compound & symmetry & system & theory & result & experiment \\
\hline
rammelsbergite (NiAs$_2$) & Pnnm, #58 & - & PBEsol+DMFT & largest lasting moment of a d shell in the paramagnet 0.047 μB; largest instantaneous moment of a d shell 1.031 μB; mass enhancement of the quasiparticles 1.105 & - \\
rock-salt HfN & Fm-3m & +3.6% shear strain between [110] and [001] & PET-OMAD-S (machine-learned potential) & lowest optical phonon at the zone centre (negative if imaginary) 504.9 cm⁻¹ & - \\
BaRu$_2$Cd & R$\bar{3}$m, #166 & - & DFT-LDA & formation energy 0.4 eV/atom & - \\
Ti$_4$GaGe & P$\bar{6}$m2, #187 & - & DFT (r2SCAN) & density 5.866 g/cm³; mean distance to the nearest neighbour 2.623 Å; lattice constant a 4.491 Å; lattice constant c 5.409 Å; mean distance from the Ge site to its 11 nearest neighbours 2.792 Å & - \\
HfCu$_2$ & P6/mmm, #191 & under biaxial strain of +2.25% in the (0001) plane & DFT-LDA & volume 14 Å³/atom & - \\
BaSrScSbO$_6$ & Cm, #8 & - & hybrid DFT (HSE06) & theoretical band gap 5.6 eV & - \\
PtS & P42/mmc & at 9 GPa & HSEsol & volume 17 Å³/atom & PtS (P42/mmc) at ambient pressure: volume 18.36 Å³/atom (diffraction) \\
BaCa$_8$AsP$_5$ & P1, #1 & - & DFT (PBEsol) & formation energy -1.1 eV/atom & - \\